With vdW-DF2, we obtain for Zn$_2$SnSiN$_4$ in I$\bar{4}$, no. 82 a calculated energy band gap of 1.7 eV. Calculations on the (11$\bar{2}$0) surface of Sn$_2$PbSeTe$_2$ in P3m1, no. 156 (4.4 Å film) with RPBE (remark: doubtful: it includes the strain energy of another functional's geometry) yield an E$_{surf}$ of 0.0 J m-2. With GGA-PBE, we obtain for VNbC$_2$ in P$\bar{6}$m2, no. 187 a net spin moment of 0.2 μB per atom. Calculations on the (10$\bar{1}$1) surface of hexagonal diamond (C) (6.8 Å film, hydrogen-capped) with GGA-PBE yield a slab thickness between the outermost non-H nuclei of 6.688 angstrom and a minimum pair distance r$_{min}$ (H atoms omitted) of 1.529 angstrom. With GGA-PBE, we obtain for TaNbGa$_6$ in Cmme, no. 67 a calculated energy band gap of 0.0 eV. With PET-OMat-S (machine-learned potential), we obtain for Sn3PbSe3S in P4/mmm a heat of formation of -0.5 eV per atom. Calculations on antimony-site silicon (SiSb) (next to 1 B) in In$_3$B$_2$AlSb$_6$ in P2, no. 3 (1 in 12) with GGA-PBEsol yield an energy of substitution of 0.3 eV. Calculations on the (0001) surface of dhcp Al (7.1 Å film) with r²SCAN (remark: doubtful: it includes the strain energy of another functional's geometry) yield an E$_{surf}$ of 0.9 J m-2. Experiment gives Al (Fm-3m) a mean surface energy of 1.1 J/m² (300 K, approximate). Calculations on the (001) surface of LuNbO$_4$ in P2/c, no. 13 (5.2 Å film) with GGA-PBE yield an ionization energy of 7.4 eV. With GGA-PBEsol, we obtain for a neutral aluminum-on-silver antisite (AlAg) (next to 4 Ag and 8 Al) in Ag$_3$Al$_5$ in Amm2, no. 38 (32-atom cell) a D(E) averaged from about 0.4 eV below to about 0.4 eV above E$_F$ of 0.344 states/eV per atom. With GGA-PBE, we obtain for PbMnCl$_2$I$_2$ in P2/m, no. 10 a directionally averaged hole effective mass (harmonic mean) of 0.990 m₀ and a maximum site-projected spin moment of 4.373 μ_B. Calculations on a sheet of LuTlAsCl in R3m (1 layer) with PBE+D3(BJ) yield a heat of formation of -1.1 eV per atom. Calculations on the (11-20) surface of wurtzite GaSb in P63mc (6.5 Å film) with GGA-PBEsol yield an ionization energy of 4.9 eV. Measurements on GaSb (F-43m) find an ionisation energy of 4.91 eV. Calculations on the (010) surface of SiO2 in Pna21 (10.6 Å film) with HSE06@PBE yield a calculated energy band gap of 5.6 eV. When bulk SiO2 (quartz, P3121) is measured, the band gap is 9.0 eV (approximate). With AM05, we obtain for the (100) surface of delta′-Ti$_2$N in I4$_1$/amd, no. 141 (4.1 Å film) (remark: doubtful: it includes the strain energy of another functional's geometry) an E$_{surf}$ of 2.1 J m-2. With r2SCAN+rVV10, we obtain for titanium-site vanadium in HfTiH$_4$ in R$\bar{3}$m, no. 166 (1 in 4) (remark: doubtful: it includes the strain energy of another functional's geometry) an energy of substitution of 1.3 eV. With PBE+D3(BJ), we obtain for the (100) surface of Au$_3$In in Pmmn, no. 59 (9.4 Å film) a work function Φ of 4.7 eV. Calculations on As$_2$Se$_3$ in C2/m, no. 12 with PBE+D3(BJ) yield a calculated energy band gap of 0.5 eV. Experimentally, As2Se3 (amorphous) has an optical gap of 1.7 eV (optical absorption edge). With PBE+rVV10L, we obtain for a neutral native copper interstitial ($\mathrm{Cu_{i}}$) in KCuO in I4/mmm, no. 139 (36-atom cell) a calculated largest spacing between adjacent energy levels near the Fermi level of 0.552 eV and a calculated electronic gap between occupied and empty levels of 0.366 eV. With PBE0@PBE, we obtain for a sheet of gamma-GaSe in R3m (4 layers) a calculated direct gap E$_g$,dir of 2.448 eV. Experimentally, GaSe (R3m) has a band gap of 2.3 eV (film, doped, 3 layers, 77 K, Scanning tunnelling spectroscopy). With revPBE+D3, we obtain for the (110) surface of antifluorite Na$_2$S in Fm$\bar{3}$m, no. 225 (13.9 Å film) an EA of 2.1 eV. With GGA-PBE, we obtain for ZrV$_2$Si$_6$ in C222, no. 21 an average volume per atom of 14 A^3/atom. With MACE-MPA-0 (machine-learned potential), we obtain for a neutral arsenic vacancy defect (VAs) (site 3 of 6) in YSc$_3$AlInAs$_6$ in Pmm2, no. 25 (24-atom cell, from the pure elements) an E$_f$ of 1.6 eV. Calculations on paraguanajuatite (Bi$_2$Se$_3$) with PET-OMAD-S+D3(BJ) (machine-learned potential) yield an average volume per atom of 27 A^3/atom. Measurements on it find a volume of 28.38 Å³/atom (diffraction). Calculations on ScAlN$_2$ in P4/mmm, no. 123 with LDA yield a Debye temperature derived from elastic moduli of 1034 K. With GGA-PBE, we obtain for Ir substituting for Ru in RuNiSi4 in P4/mmm (1 in 4) a D(E) averaged from about 0.4 eV below to about 0.4 eV above E$_F$ of 0.313 states/eV per atom. With HSEsol, we obtain for the (001) surface of HfGeO$_4$ in P2/c, no. 13 (7.4 Å film) a calculated direct gap E$_g$,dir of 4.279 eV. Calculations on the (100) surface of Al$_2$PAs in Pmn2$_1$, no. 31 (9.9 Å film) with rSCAN yield an EA of 4.7 eV. With GGA-PBE, we obtain for CoNi$_4$Cu in Cm, no. 8 an average volume per atom of 11 A^3/atom. With LDA, we obtain for the (110) surface of PtAgCu2 in Pmm2 (4.4 Å film) (remark: doubtful: it includes the strain energy of another functional's geometry) an E$_{surf}$ of 1.9 J m-2. Calculations on the (010) surface of Rb2NiTe2 in Immm (8.2 Å film) with GGA-PBE yield an ionization energy of 3.5 eV. Calculations on WZ AlAs with GGA-PBEsol yield an average volume per atom of 24 A^3/atom. When AlAs (F-43m) is measured, the volume is 22.67 Å³/atom (diffraction).